DFT results

r²SCAN predicts that CuAu2Zn [#225] has a volume of 15.0 Å³/atom.

r²SCAN gives 3R-YCuO2 a volume of 15.3 Å³/atom.

r²SCAN predicts that LaCoSi3 [#107] has a volume of 16.7 Å³/atom.

r²SCAN gives PtO2 [#60] a volume of 10.7 Å³/atom.

r²SCAN predicts that Ca3YbN [#160] has a volume of 29.6 Å³/atom.

GGA-PBEsol predicts that UTc3C [Pm-3m] has a volume of 14.0 Å³/atom.

When Cs3AsO4 (Pnma) is measured, the volume is 23.30 Å³/atom (diffraction). r²SCAN predicts that Cs3AsO4 [#217] has a volume of 24.6 Å³/atom.

r²SCAN predicts that Ir2BeSi [#225] has a volume of 11.8 Å³/atom.

r²SCAN gives Rh3Pt7H2 [#166] a volume of 12.8 Å³/atom.

r²SCAN predicts that CsZn4SnAs2 [#123] has a volume of 24.1 Å³/atom.

r²SCAN+rVV10 gives Na2AuBi [#63] a volume of 26.1 Å³/atom.

r²SCAN gives MgAuAs [P4/nmm] a volume of 19.2 Å³/atom.

r²SCAN predicts that CsLuMo2O8 [P-3m1] has a volume of 20.9 Å³/atom.

When AuOCl (R-3) is measured, the volume is 18.98 Å³/atom (diffraction). r²SCAN+D4 gives AuOCl [#14] a volume of 19.6 Å³/atom.

In experiments on SbTeI (C2/m), the volume is 34.63 Å³/atom (diffraction). rev-vdW-DF2 predicts that SbTeI [#156] has a volume of 36.2 Å³/atom.

r²SCAN predicts that NaBa3Bi4O12 [#229] has a volume of 16.1 Å³/atom.